A neutral F interstitial (F_i) in Al2PSb (space group R3m) (28-atom host supercell, chemical potentials taken from the elemental phases) was studied in PET-MAD-S 1.6 (machine-learned potential), where its E_form equals -3.41 eV. A neutral Cd vacancy defect (v_Cd) (next to 3 S and 1 Te) in Cd3SSeTe (space group P3m1) (36-atom host supercell, chemical potentials taken from the elemental phases) was studied in DFT-PBE, where its E_form equals 2.97 eV. A neutral Mg vacancy defect (v_Mg) (site 1 of 2) in MgZn2O3 (space group P1) (24-atom host supercell, chemical potentials taken from the elemental phases) was studied in MACE-MPA-0 (machine-learned potential), where its E_form equals 7.25 eV. The neutral vacancy (v_Sn) in alpha-Sn (32-atom host supercell, chemical potentials taken from the elemental phases) was studied in DFT-PBEsol (remark: doubtful), where its E_form equals 1.85 eV. In experiments on Sn (I41/amd), the vacancy formation energy is 0.54 eV (by Doppler broadening of positron annihilation). Within SevenNet-0 (machine-learned potential), neutral antisite Cu on the Al sublattice (Cu_Al) in Cu3Al (space group Pmmn) (supercell of 32 atoms, under aluminum-rich conditions) is found to have an E_form of 1.23 eV. A neutral Sn vacancy in a sheet of SnS2 (36-atom cell, Sn-rich) was studied in DFT-r2SCAN (remark: doubtful: it includes the strain energy of another functional's geometry), where its E_form equals 4.44 eV. Within SevenNet-0 (machine-learned potential), a neutral Pd vacancy defect (v_Pd) in PtPdGe2 (space group Pmn2_1) (32-atom host supercell, chemical potentials taken from the elemental phases) is found to have an E_form of 1.07 eV. Within AM05, a neutral F vacancy (next to 1 Co, 1 Fe and 2 Na) in Na2FeCoF6 (space group C2/m) (30-atom cell, from the pure elements) (remark: doubtful: it includes the strain energy of another functional's geometry) is found to have an E_form of 4.90 eV. Within DFT (LDA), neutral antisite In on the S sublattice (In_S) in In4Se3S (space group P3m1) (32-atom host supercell, chemical potentials taken from the elemental phases) (remark: doubtful: it includes the strain energy of another functional's geometry) is found to have an E_form of 2.78 eV. Within WC, neutral antisite Ag on the Au sublattice (Ag_Au) in PdAuAg6 (space group P4/mmm) (32-atom host supercell, chemical potentials taken from the elemental phases) (remark: doubtful: it includes the strain energy of another functional's geometry) is found to have an E_form of 0.16 eV. Within DFT-PBE, neutral antisite S on the Se sublattice (S_Se) (site 2 of 2) in Zn5S3Se2 (space group Cm) (30-atom host supercell, chemical potentials taken from the elemental phases) is found to have an E_form of -0.24 eV. A neutral Sn vacancy defect (v_Sn) in GeSi2C2Sn (space group P3m1) (24-atom host supercell, chemical potentials taken from the elemental phases) was studied in DFT-PBEsol, where its E_form equals 3.90 eV. A neutral Mo vacancy (3-fold site) in HfMoN2 (space group P3) (36-atom cell, from the pure elements) was studied in vdW-DF (remark: doubtful: it includes the strain energy of another functional's geometry), where its E_form equals 3.32 eV. Within MACE-MPA-0 (machine-learned potential), a neutral Pt vacancy in IrPt (space group R-3m) (32-atom cell, Pt-rich) is found to have an E_form of 1.03 eV. Within DFT-PBE, a neutral Al vacancy defect (v_Al) (next to 2 N) in Ga2Al2N3P (space group Pmm2) (32-atom host supercell, chemical potentials taken from the elemental phases) (remark: doubtful: it includes the strain energy of another functional's geometry) is found to have an E_form of 2.50 eV. Within DFT-PBE, neutral antisite P on the Al sublattice (P_Al) in GaAlP2 (space group P-4m2) (32-atom host supercell, chemical potentials taken from the elemental phases) is found to have an E_form of 3.13 eV. Within DFT-PBEsol, a neutral native Zr interstitial (Zr_i) in CrB-type ZrSi (supercell of 24 atoms, under silicon-rich conditions) is found to have an E_form of 9.21 eV. Neutral antisite In on the As sublattice (In_As) (site 3 of 3) in In2PAs (space group P1) (24-atom host supercell, chemical potentials taken from the elemental phases) was studied in rev-vdW-DF2 (remark: doubtful: it includes the strain energy of another functional's geometry), where its E_form equals 1.87 eV. Within DFT-PBE, a neutral Se vacancy (6-fold site) in a sheet of GeSb2Se2Te2 (28-atom cell, from the pure elements) is found to have an E_form of 1.57 eV. Within RPBE, a neutral H interstitial (H_i) in 4H-Ge (32-atom host supercell, chemical potentials taken from the elemental phases) (remark: doubtful: it includes the strain energy of another functional's geometry) is found to have an E_form of 1.46 eV. Within DFT-PBEsol, neutral antisite Si on the N sublattice (Si_N) (site 8 of 8) in GeSi5N8 (space group Pm) (28-atom host supercell, chemical potentials taken from the elemental phases) is found to have an E_form of 8.44 eV. A neutral Ta vacancy in TiTaSi2 (space group Immm) (under +1% of biaxial strain in the (010) plane (on the ordered crystal's own axes), 32-atom cell, from the pure elements) was studied in DFT-PBEsol (remark: doubtful: it includes the strain energy of another functional's geometry), where its E_form equals 2.20 eV. Within DFT-PBEsol, neutral antisite P on the Au sublattice (P_Au) (3-fold site) in Au2PbP2 (space group Cmcm) (30-atom host supercell, chemical potentials taken from the elemental phases) is found to have an E_form of 0.98 eV. Within DFT-PBE, a neutral N vacancy defect (v_N) (next to 2 Mo and 4 Nb) in NbMoN2 (space group Pmm2) (32-atom host supercell, chemical potentials taken from the elemental phases) is found to have an E_form of 2.39 eV.